First-principles data

Compound; Symmetry; Theory; Formation enthalpy [eV per atom]; measured
CsScSe₂O₆; Pnma; PBE; -1.75; -
shandite Sn₂Co₃S₂; -; optB88-vdW; -0.38; -
Nd2Ti2O7; P21; r2SCAN+D4; -3.65; -
NaCl-type lanthanum monosulfide; -; optB86b-vdW; -2.28; formation enthalpy -456 kJ/mol (298 K)
AlSb; F-43m; RPBE; -0.20; formation enthalpy -50.4 kJ/mol (zincblende, 298.15 K)
chalcopyrite ZnSnAs2; I-42d; LDA; -0.15; formation enthalpy -58.6 kJ/mol
C15 LaPt2; Fd-3m; r2SCANh; -1.21; -
Sn₂Pd; I4₁/acd; HSE06; -0.44; formation enthalpy -150 kJ/mol (at 300 K, by direct drop calorimetry)
Cu3Mg(OH)6Cl2; P-3m1; B3LYP; -1.20; -
Mn5Si3-type Zr5Si3; P63/mcm; B3LYP; -0.76; formation enthalpy -576.1 kJ/mol (hexagonal)
CsCl-type AuTm; Pm3̄m; OFR2; -0.92; -
diyttrium carbide electride; -; PBE+D3; -0.33; -